At the GGA-PBEsol level, CuCoP2O7 (C2) (at 8 GPa) (remark: doubtful) shows a net moment of 0.36 μB/atom.
At the rev-vdW-DF2 level, Re2Ta2S6TeSe (Cm) (remark: doubtful: it includes the strain energy of another functional's geometry) shows an energy of formation of -0.77 eV/atom.
At the GGA-PBEsol level, the barium silver phosphide BaAg2P2 (I4/mmm) shows a volume of 20.3 Å³/atom.
At the MVS level, SnReS2Se2 (P-3m1) shows a net moment of 0.49 μB/atom.
At the HSE level, Sc2PdAg intermetallic (Fm-3m) shows an energy of formation of -0.66 eV/atom.
According to HSE, Nb2SSeTe2 (P3m1) (-0.5% biaxial strain in the (0001) plane) has a computed band gap of 0.00 eV.
At the GGA-PBEsol level, Ni3PdTi2ZrP4 (Pm) (+1.5% biaxial strain in the (001) plane) shows a volume of 14.1 Å³/atom.
According to r²SCAN, the zinc copper oxide ZnCu2O3 (Cmmm) has an energy of formation of -0.74 eV/atom.
At the PET-OMat-S (machine-learned potential) level, SrTeWO6 (P3) shows a volume of 15.8 Å³/atom.
At the MS1 level, YSiO (R-3m) shows an energy of formation of -2.29 eV/atom.
At the r²SCAN level, the manganese oxide Mn2O3 (R-3) (-2% biaxial strain in the (0001) plane) shows a lattice constant a of 10.16 Å, a lattice constant c of 26.01 Å, a density of 5.413 g/cm³, a mean distance to the nearest neighbour of 1.935 Å, a shortest distance from Mn to its first shell of neighbours of 1.885 Å and a longest distance from Mn to its first shell of neighbours of 2.647 Å. In the lab, unstrained Mn2O3 (R-3) shows a = 10.304, c = 25.769 Å (diffraction). In the lab, unstrained Mn2O3 (phase not stated) shows a density of 4.9 g/cm³.
At the HSE level, ordered Cd0.8Zn0.2Se (I-4) (-2.4% biaxial strain in the (001) plane) shows a lattice constant a of 9.337 Å, a lattice constant c of 6.249 Å, a density of 5.547 g/cm³, a mean distance to the nearest neighbour of 2.553 Å, a shortest distance from Zn to its first shell of neighbours of 2.466 Å and a longest distance from Zn to its first shell of neighbours of 2.466 Å.